Computed values

| compound | symmetry | case | lab value | theory | remark | result |
|---|---|---|---|---|---|---|
| OsRuP4 | P2/m | - | - | OFR2 | - | volume 14.6 Å³ per atom |
| MgPt2In | No. 25 | - | - | HSE06 | - | lowest optical phonon at the zone centre (negative if imaginary) 23.07 cm⁻¹ |
| SrAl4O7 | C2/c | +1% biaxial strain in the (001) plane | SrAl4O7 (C2/c): optical gap 5.11 eV (powder, doped with 15% Dy3+, combustion synthesis, UV absorption) | vdW-DF2 | - | calculated band gap 3.82 eV |
| Ca2FeO2F2 | I4/mmm | - | - | HSE06 | doubtful | calculated band gap 1.59 eV |
| BeCdGe2As4 | No. 82 | - | - | PBEsol | - | hole mass (harmonic mean over directions) 0.083 m_e; shear modulus (Hill average) 38.40 GPa; Young's modulus (Hill average) 96.76 GPa; elastic constant C11 102.1 GPa; elastic constant C12 49.43 GPa |
| MoIr5Al4 | No. 123 | - | - | HSE12+SOC | - | calculated band gap 0.00 eV |
| Ni3Ag | No. 221 | at the lattice parameters of Ni3In | - | HSE06 | - | lowest optical phonon at the zone centre (negative if imaginary) 140.4 cm⁻¹ |
| Li2MgCdBiSb | No. 25 | under +1.8% shear between [001] and [100] | - | r2SCAN+SOC | - | calculated smallest direct gap 0.389 eV |
| CaGaPO | No. 156 | - | - | r2SCAN | - | volume 17.9 Å³ per atom |
| InB4N5 | Imm2 | - | - | GFN1-xTB (tight binding) | doubtful: it relaxed to a cell whose proportions differ from the given one's by over 8%; without LO-TO splitting | highest zone-center phonon frequency 1035 cm⁻¹ |
| Ba2Ca2P2O | No. 139 | - | - | DD-r2SCANH | - | calculated band gap 1.54 eV |
| LuCd2 | No. 191 | - | - | PBEsol | - | volume 22.3 Å³ per atom |
| Al2BAs3 | No. 119 | at 8 GPa | - | LDA | - | calculated smallest direct gap 0.794 eV |
| Au7Cu | No. 225 | - | - | vdW-DF3-opt1 | - | lowest optical phonon at the zone centre (negative if imaginary) 37.35 cm⁻¹ |
| TiO2 | No. 12 | at the lattice parameters of HfO2 | unstrained TiO2 (rutile, P42/mnm): highest zone-centre phonon 826 cm⁻¹ (B2g, highest Raman-active mode) | PBEsol | without LO-TO splitting | highest zone-center phonon frequency 653 cm⁻¹ |
| rutile RuO2 | - | +3% biaxial (110) strain at constant perpendicular cell length | unstrained RuO2 (rutile, P42/mnm): highest zone-centre phonon 716 cm⁻¹ (single crystal, B2g, highest of Raman-active modes only, Raman scattering) | r2SCAN | without LO-TO splitting | highest zone-center phonon frequency 656 cm⁻¹ |
| TiSiO4 | No. 119 | - | - | PBEsol | - | bulk modulus 220 GPa |
| Mg2AgGaSe4 | No. 121 | under +2.25% shear between [100] and [001] | - | HISS | - | calculated smallest direct gap 2.903 eV |
| ZnSc3Ru2 | No. 123 | - | - | PBEsol+SOC | - | density of states within about 0.2 eV of the Fermi level 0.640 states/eV per atom |
| hexagonal MnCoGe | P63/mmc | - | ordered moment 2.4 μB (hexagonal Ni2In-type, for Mn, NMR) | BEEF-vdW | - | density of states within about 0.2 eV of the Fermi level 0.743 states/eV per atom; spin polarisation near the Fermi level -20.58 %; largest spin moment on one atom 2.861 μB |
| ZnLuGaSe2STe | No. 1 | - | - | HISS | without LO-TO splitting | highest zone-center phonon frequency 341 cm⁻¹ |
| B3P2Sb | No. 115 | - | - | r2SCAN | - | calculated band gap 0.31 eV |
| Ti2TaMo3 | No. 65 | uniaxial strain ε = +1% along [100] | - | r2SCAN | - | density of states within about 0.2 eV of the Fermi level 1.440 states/eV per atom; energy relative to the unstrained cell 0.332 meV/atom; uniaxial stress, positive in tension 0.651 GPa |
| MgLaRhGe2 | No. 119 | - | - | PBEsol | - | resistivity times mean free path, ρλ (along c) 20.23 10⁻¹⁶ Ω m²; Poisson's ratio (Hill average) 0.269; longitudinal speed of sound in a polycrystal 5.001 km/s; transverse speed of sound in a polycrystal 2.812 km/s; elastic Debye temperature 347.3 K |
| Fe2Pd7 | Fmmm | - | - | HSE06 | - | volume 14.6 Å³ per atom |
| LaAl2LuO6 | No. 156 | - | - | r2SCAN | without LO-TO splitting | highest zone-center phonon frequency 871 cm⁻¹ |
| SrAlO3 | No. 221 | under +1.5% shear between [110] and [001] | - | r2SCAN | - | density of states within about 0.2 eV of the Fermi level 0.741 states/eV per atom; energy relative to the unstrained cell 0.583 meV/atom; shear stress 1.167 GPa |
| NaF3 | No. 166 | - | - | PBEsol | - | mean electronic relative permittivity 2.721; long-wavelength refractive index (mean over directions) 1.650; birefringence (extraordinary less ordinary index) 0.752 |
| Mg2Zn3CdSe4Te2 | No. 1 | - | - | PBEsol | - | static dielectric constant 9.7 |
| BaEu5Ca2Mg4 | No. 139 | - | - | r2SCAN | - | formation energy -0.04 eV per atom |
| Pd3AuInSn | No. 156 | - | - | SevenNet-l3i5 (machine-learned potential) | without LO-TO splitting | highest zone-center phonon frequency 168 cm⁻¹ |
| MgAt2 | No. 137 | - | - | rVV10 | - | lowest optical phonon at the zone centre (negative if imaginary) 22.64 cm⁻¹ |